Simulation summary

With PET-OMat-S (machine-learned potential), we obtain for Na2ZnBr4 (Pnma, No. 62) (-0.75% isotropic strain within the (001) plane) a strain-induced change in total energy of 0.237 meV/atom and a half-trace of the in-plane stress tensor (compression negative) of -0.164 GPa. With DFT (PBEsol), we obtain for RhMn (Pm-3m, No. 221) (remark: doubtful) a mean carrier speed at the Fermi energy of 3.574 10⁵ m/s. Calculations on Fe3Si (Fm-3m, No. 225) with DFT (PBEsol) yield a volume of 10.7 A^3/atom. Experiment gives it a volume of 11.34 Å³/atom (diffraction). Calculations on Cr2Te3 (P-31c, No. 163) with HSEsol yield a net magnetization of 1.22 μ_B/atom. Experiment gives it a net moment of 0.8 μB/atom (from magnetisation measurements). With MACE-MPA-0 (machine-learned potential), we obtain for NaBiTe2 (I41/amd, No. 141) (remark: without LO-TO splitting) a highest Γ-point phonon frequency of 129 cm⁻¹. With DFT (PBEsol), we obtain for Heusler MnPd2Sb (Fm-3m, No. 225) a density of states within about 0.2 eV of the Fermi energy of 0.436 states/eV per atom, a mean carrier speed at the Fermi energy of 5.336 10⁵ m/s, a DOS spin polarization near E_F of -15.53 %, an elastic stiffness c11 of 138.0 GPa, an elastic stiffness c12 of 147.2 GPa and an elastic stiffness c44 of 60.54 GPa. Calculations on TiNiSi4 (R-3m, No. 166) (-0.5% [11-20] uniaxial strain) with DFT-LDA yield a volume of 14.2 A^3/atom. Calculations on rhombohedral KNbO3 with B3PW91 yield a calculated minimum direct band gap of 4.971 eV. Calculations on c-BN (at a pressure of 1.5 GPa) with GW (G₀W₀@PBE) (remark: doubtful: the pseudopotential, basis or grid may have caused an error) yield a calculated minimum direct band gap of 10.88 eV. In experiments on BN (hexagonal (layered), P63/mmc), the smallest direct gap is 6.42 eV (film, 300 K, photocurrent excitation spectroscopy). With DFT (PBEsol), we obtain for BaY2Zr (P-6m2, No. 187) (+0.5% [1-100] uniaxial strain) a density of states within about 0.2 eV of the Fermi energy of 1.355 states/eV per atom, a strain-induced change in total energy of 0.092 meV/atom and a longitudinal stress in uniaxial tension (+) or compression (−) of 0.231 GPa. Calculations on AgCrF3 (I4/mcm, No. 140) (antiferromagnetic order between adjacent (101) planes) with DFT (PBEsol) yield a net magnetization of 0.04 μ_B/atom. With HSE06@PBE, we obtain for PbSrZr2O6 (Amm2, No. 38) a calculated energy band gap of 5.04 eV. Calculations on Y3AlO6 (R3) (-3.6% uniaxial strain along [11-20], other dimensions held) with DFT (PBEsol) (remark: doubtful) yield a hole conductivity effective mass (directional harmonic mean) of 2.167 m_e. Calculations on B20 NiSi (P213, No. 198) with RPBE yield a volume of 11.8 A^3/atom. In the lab, NiSi (Pnma) shows a volume of 12.15 Å³/atom (diffraction). Calculations on AlWCAs (P3m1, No. 156) with DFT (PBEsol) yield an enthalpy of formation of 0.36 eV per atom. Calculations on Ba2OI2 (Ibam) (-1.5% biaxial strain in the (001) plane) with DFT (PBE) yield a distance from barium to the furthest atom in its first coordination sphere of 2.540 angstrom and an ε_⊥ (normal to the (001) plane) of 0.788 %.